First-principles data

Q: What does DFT-r2SCAN give for tetragonal gold(I) chloride (AuCl) (space group P42/ncm)?
A: The theoretical direct gap Eg^dir is 2.21 eV.

Task: estimate the isotropic Eliashberg theory in r2SCAN result for AlB2-type ScB2 (space group P6/mmm).
Answer: Tc (isotropic Migdal–Eliashberg) 0.1 K

Q: What does DFT-r2SCAN give for hexagonal DySc2Ta3N6(11-20) surface (space group P63/mcm)?
A: The γ_surf is 2.26 J/m^2.

Q: What does DFT-r2SCAN give for Ti3BeB4C (space group P-6m2)?
A: The room-temperature resistivity is 10.4 micro-ohm cm.

Task: estimate the r2SCAN+rVV10 result for tetragonal CuGaGe2P4 (space group I-42m).
Answer: K0 94 GPa

Task: estimate the r2SCAN+rVV10 result for orthorhombic GeOsS (space group Pmn21).
Answer: G-modulus 128 GPa and Young modulus 309 GPa

Task: estimate the DFT-HSE06 result for rhombohedral scandium oxide (Sc2O3) (space group R-3c) (temperature: 300).
Answer: lattice thermal conductivity (LTC) along the highest-LTC direction, HSE06-BTE, 300 K 15.85 W/m·K, average lattice thermal conductivity without isotope scattering at 300 K from the Boltzmann transport equation using HSE06 15.83 W/m·K, fractional four-phonon scattering rate Γ4/Γ_tot of heat-carrying phonons at 300 K from the HSE06 Boltzmann transport equation (BTE) 3.6 %, phonon mean free path at 50% cumulative lattice thermal conductivity at 300 K (BTE, HSE06) 50.2 nm, phonon thermal conductivity along a at 300 K from the BTE with HSE06 force constants 15.81 W/m·K and HSE06 phonon thermal conductivity in the b direction at 300 K from Boltzmann transport theory 15.81 W/m·K
Experiment gives Sc2O3 (Ia-3) a thermal conductivity of 17 W/(m K) (polycrystal, 300 K).

Q: What does DFT-r2SCAN give for the (100) surface of Sr4TiMo3O12 (space group P4/mmm)?
A: The γ_surf is 1.30 J/m^2.

Task: estimate the DFT-r2SCAN result for orthorhombic Y8Pt8O27 (space group Pmm2).
Answer: K0 201 GPa

Task: estimate the DFT-r2SCAN result for the (101) surface of CuBe2 (space group I4/mmm).
Answer: E_vac − EF 4.47 eV

Task: estimate the DFT-r2SCAN result for tetragonal ReTc2Si (space group P4/mmm).
Answer: average volume per atom 13.6 A^3/atom

Task: estimate the r2SCAN+U+rVV10 result for monoclinic Cs2MnZrTa2O6F6 (space group C2/m).
Answer: average volume per atom 16.7 A^3/atom

Q: What does r2SCAN+U give for orthorhombic MgVO3 (space group Pnma)?
A: The min ω_opt(Γ) is 21 cm⁻¹.

Task: estimate the DFT-r2SCAN result for hexagonal Zr4Zn3 (space group P6/mmm).
Answer: formation energy per atom -0.26 eV/atom

Q: What does Boltzmann equation in PET-OMat, on a structure that the potential relaxed and DFT didn't give for tetragonal BaCuF4 (space group I4/mcm) (temperature: 300) (remark: without scattering by spins)?
A: The direction-averaged lattice thermal conductivity at 300 K from the phonon BTE with a machine-learning interatomic potential is 1.62 W/m·K, the largest principal value of the lattice thermal conductivity tensor at 300 K (machine learning interatomic potential, phonon BTE) is 1.74 W/m·K, the lattice thermal conductivity along the least conductive direction at 300 K (BTE, machine-learned potential) is 1.39 W/m·K, the MLIP-based Boltzmann-transport lattice thermal conductivity anisotropy (highest/lowest direction) at 300 K is 1.25, the Tr(κL)/3 of the isotope-pure crystal at 300 K from the phonon Boltzmann equation with an ML interatomic potential is 1.63 W/m·K and the lattice contribution to the a-axis thermal conductivity at 300 K (MLFF + BTE) is 1.74 W/m·K.

Q: What does r2SCANh give for Ca2FeOsO6 (space group P21/c)?
A: The formation energy per atom is -2.25 eV/atom.

Task: estimate the r2SCAN+U result for orthorhombic WMoO4 (space group Cmmm).
Answer: dω/dP of the highest-frequency Γ-point mode 3.80 cm⁻¹ per GPa, Grüneisen constant of the highest-wavenumber vibration at the Brillouin zone centre 1.13, dω/dP of the highest Raman-active mode 3.80 cm⁻¹ per GPa, minimum Grüneisen parameter of zone-center modes above 50 cm⁻¹ -4.25, hydrostatic bulk modulus 229 GPa and maximum phonon frequency ω_max at the Gamma point (no NAC) 772 cm⁻¹

Q: What does r2SCAN+rVV10 give for hexagonal Rb2Cu2SeS (space group P-6m2)?
A: The theoretical Kane energy parameter of the lowest vertical band-to-band transition is 1.37 eV.

Q: What does DFT-r2SCAN give for the (001) surface of Pb3MoO6 (space group C2/c)?
A: The E_vac − E_VBM is 6.03 eV.

Q: What does DFT-r2SCAN give for tetragonal Ac2MgO4(001) surface (space group I4/mmm)?
A: The E_vac − E_VBM is 4.34 eV.

Task: estimate the DFT-HSE06 result for cubic YBi3O6 (space group Ia-3).
Answer: formation energy per atom -1.67 eV/atom

Task: estimate the DFT-r2SCAN result for fergusonite-type samarium tantalate.
Answer: formation energy per atom -3.53 eV/atom

Task: estimate the r2SCAN+rVV10 result for trigonal InSiSe3 (space group P-31m).
Answer: D_calc 5.05 g/cm^3, formation energy with respect to competing phases -52 meV/atom and cohesion energy 3.73 eV/atom

Task: estimate the DFT-r2SCAN result for monoclinic GdLuO2(O2) (space group Cm) (temperature: 300).
Answer: 4-phonon to total scattering rate ratio for heat-carrying modes (phonon BTE, r2SCAN, 300 K) 3.6 %, Λ at κ_cum/κL = 0.5 (r2SCAN phonon BTE, 300 K) 47.9 nm and r2SCAN gain in phonon thermal conductivity at 300 K with all elements monoisotopic 0.6 %

Task: estimate the r2SCAN+D4 result for monoclinic arsenic trioxide (As2O3) (space group P21).
Answer: theoretical band gap 3.83 eV
As measured, As2O3 (phase not stated) has a band gap of 4.0 eV.

Task: estimate the DFT-r2SCAN result for HfTa4C4 (space group I4/m).
Answer: magnetization M 0.00 μ_B/atom

Task: estimate the Boltzmann equation in r2SCAN result for tetragonal Cu2BeGeS4 (space group I-42m).
Answer: coherence fraction κC/(κP + κC) at 300 K from r2SCAN BTE calculations 2.00 %, ratio of maximum to minimum directional lattice thermal conductivity at 300 K from the Boltzmann transport equation with the r2SCAN functional 1.09, smallest principal value of the lattice thermal conductivity tensor at 300 K from the Boltzmann transport equation with r²SCAN 8.69 W/m·K, ⟨Γ/ω⟩ (phonon BTE, r2SCAN, 300 K) 2.10 % and orientationally averaged κ_lat at 300 K from r2SCAN 9.22 W/m·K

Q: What does DFT-r2SCAN give for orthorhombic YMg3Hf12C4N12 (space group Fmm2)?
A: The formation energy per atom is -1.64 eV/atom.

Task: estimate the linear response in r2SCAN result for LiNiH3 (space group Pm-3m) (spin-orbit: if heavy).
Answer: electron-phonon coupling strength from r²SCAN with any correction for spin-orbit interaction 0.27

Q: What does DFT-r2SCAN give for tetragonal Cu2InGaS4 (space group I-42m)?
A: The magnetization M is 0.00 μ_B/atom.

Task: estimate the derived from displacements and Berry phases for the dielectric response (r2SCAN+U) result for triclinic Cr4Ti5GeO18 (space group P-1).
Answer: ω_min of the polar optical modes 139 cm⁻¹

Task: estimate the DFT-r2SCAN result for cubic LiPdAg6 (space group Fm-3m).
Answer: G-modulus 32 GPa and Young modulus 86 GPa